First-principles data

Calculations on the (101) surface plane of tetragonal Hf5PtZn4 [P4/mmm] (film thickness 6.5 Å) with r2SCAN+D3(BJ)-ATM+SOC yield a N(E) within ~0.2 eV of E_F of 0.774 states/eV per atom.

Calculations on the (110) surface plane of tetragonal CaLaZn [I4mm] (film thickness 12.7 Å) with SG4 yield a vacuum work function of 2.83 eV.

Calculations on monoclinic Fe2PdMn5Co [Cm] with PBEsol (remark: doubtful) yield a crystal density of 9.177 g/cm³, an avg. NN distance r_NN of 2.421 angstrom, an a-axis lattice constant of 7.922 angstrom, a lattice parameter b of 3.522 angstrom, a length of lattice vector c of 7.566 angstrom and a β angle of the conventional unit cell of 108.9 °.

Calculations on O substituting for N (site 2 of 3) in Hf3Zr4N7 [R3] (1 in 14) with HSE06 yield a N(E) within ~0.4 eV of E_F of 0.281 states/eV per atom.

With HSE06, we obtain for the (10-10) surface plane of rhombohedral InSbTe2 [R-3m] (film thickness 6.4 Å) a computed minimum direct energy gap of 0.431 eV.

Calculations on S substituting for O (4-fold site) in Cu2WO5 [C2/m] (1 in 20) with HSE06 yield a substitution energy E_sub of 1.55 eV.

With PBEsol, we obtain for the (10-10) surface plane of hexagonal Mn3Ga [P6_3/mmc] (film thickness 13.2 Å) (remark: not the ground state; doubtful) a vacuum work function of 4.68 eV.

With PBEsol, we obtain for a neutral As vacancy (site 2 of 2) in Hg2AsCl2 [C2/m] (40-atom cell, from the pure elements) a ΔE_f of 1.67 eV.

With DD-r2SCANH, we obtain for GeSi2N4 [P21/m] a computed widest band gap in the vicinity of the Fermi level of 6.107 eV and a computed E_LUMO − E_HOMO of 6.107 eV.

With vdW-DF2, we obtain for orthorhombic ordered Mo0.25W0.75Pt [Fmm2] a heat of formation of -0.19 eV atom⁻¹.

With r2SCAN, we obtain for the point defect Mg_Mn in cubic MnFeAs [F-43m] (1 out of 8) (remark: doubtful) a N(E) within ~0.4 eV of E_F of 0.471 states/eV per atom, a spin polarisation of the electronic states near the Fermi level of 88.33 %, a total spin magnetic moment of the cell of 11.01 Bohr magnetons and a maximum local spin moment of 3.722 Bohr magnetons.

Experiment gives CeC2 (I4/mmm) a volume of 16.21 Å³/atom (diffraction). With r2SCAN+D4, we obtain for tetragonal cerium dicarbide an atomic volume of 14.8 Å3/atom.

With r2SCAN, we obtain for trigonal InAl4BAs6 [P3m1] an a-axis lattice constant of 3.976 angstrom and a length of lattice vector c of 19.57 angstrom.

With PBEsol, we obtain for LaIrPdGa2 [P4/nmm] a N(E) within ~0.4 eV of E_F of 0.720 states/eV per atom.

With BEEF-vdW, we obtain for the (010) surface plane of monoclinic Tl2Se5 [C2/m] (film thickness 12.3 Å) a valence band maximum below the vacuum level of 4.81 eV.

With optB88-vdW, we obtain for the (100) surface of Au4Sn2Bi3 [C2/m] (11.8 Å film) (remark: doubtful) a N(E) within ~0.2 eV of E_F of 0.353 states/eV per atom.

Calculations on the point defect Ag_Mg (site 4 of 7) in orthorhombic Mg14YSn [Amm2] (1 out of 42) with PBEsol yield a substitution energy E_sub of -0.37 eV.

Calculations on the point defect Mn_Ru in tetragonal SrRu2SiP [I4mm] (1 out of 10) with r2SCAN (remark: doubtful: it includes the strain energy of another functional's geometry) yield a substitution energy E_sub of 1.08 eV.

With HSE06, we obtain for the point defect V_Pd (q = 0) in tetragonal Ca2Pd2Cu4P5 [I4/mmm] (26-atom supercell, elemental reference states) (remark: doubtful: it includes the strain energy of another functional's geometry) a ΔE_f of 1.20 eV.

Calculations on the point defect Sn_Ge in monoclinic CuInGeO4 [Cc] (1 out of 4) with LDA (remark: doubtful: it includes the strain energy of another functional's geometry) yield a substitution energy E_sub of 0.80 eV.

Calculations on the (110) surface of TiPdNiSn [F-43m] (8.8 Å film) with WC yield a vacuum work function of 4.21 eV.

Calculations on a (10-10) surface slab of La6AlSb2 (~7 Å thick, indexed on the ordered crystal's axes, outermost La replaced by Y) with r2SCAN yield a N(E) within ~0.2 eV of E_F of 1.595 states/eV per atom.

With r2SCAN, we obtain for orthorhombic ordered PbSe0.25Te0.25S0.5 [Cmmm] a crystal density of 7.728 g/cm³, an avg. NN distance r_NN of 3.059 angstrom, an a-axis lattice constant of 8.739 angstrom, a lattice parameter b of 12.37 angstrom, a length of lattice vector c of 4.372 angstrom and a mean interatomic distance between tellurium and its 6 nearest neighbouring atoms of 3.156 angstrom.

With HSE06, we obtain for the (110) surface of ScPd2Pb [Fm-3m] (7.0 Å film) a computed band gap of 0.00 eV.

Calculations on the (110) surface plane of tetragonal Au8Ag [I4/mmm] (film thickness 6.1 Å) with PBEsol yield a specific surface energy of 1.17 J m-2.

Calculations on monoclinic ordered In0.5Ga0.5P0.75As0.25 [Cm] with HSE06 yield an a-axis lattice constant of 15.07 angstrom, a lattice parameter b of 4.047 angstrom, a length of lattice vector c of 7.008 angstrom, a crystal density of 4.712 g/cm³, an avg. NN distance r_NN of 2.427 angstrom and a β angle of the conventional unit cell of 117.7 °.

Calculations on the point defect V_Ir (q = 0) (site 3 of 3) in orthorhombic WIr2Rh [Amm2] (32-atom supercell, elemental reference states) with HSE06 (remark: doubtful: it includes the strain energy of another functional's geometry) yield a ΔE_f of 3.04 eV.

With vdW-DF2, we obtain for a neutral Ar interstitial in Sr2Ag3GaAl4 [P-4m2] (30-atom cell, from the pure elements) (remark: doubtful: it includes the strain energy of another functional's geometry) a ΔE_f of 5.04 eV.

With PET-OMat-S+D3(BJ) (machine-learned potential), we obtain for triclinic SrSbVO5 [P-1] an elastic Debye temperature θ_D of 320.1 K.

With vdW-DF-cx, we obtain for monoclinic AlGaS3 [Cc] (remark: doubtful: it includes the strain energy of another functional's geometry) a heat of formation of -0.93 eV atom⁻¹.

With r2SCAN, we obtain for rhombohedral Zr8ZnO9 [R3] (far configuration) an a-axis lattice constant of 9.141 angstrom, a length of lattice vector c of 19.17 angstrom and a shortest Zn–Zn distance of 5.278 angstrom.

With r2SCAN, we obtain for the point defect Nb_Ag (site 1 of 2) in 4H-metallic silver [P6_3/mmc] (1 out of 36) an a-axis lattice constant of 2.910 angstrom, a length of lattice vector c of 9.459 angstrom, a mean distance between the dopant and its 12 nearest neighbours of 2.896 angstrom and a change in average atomic volume of 0.127 %.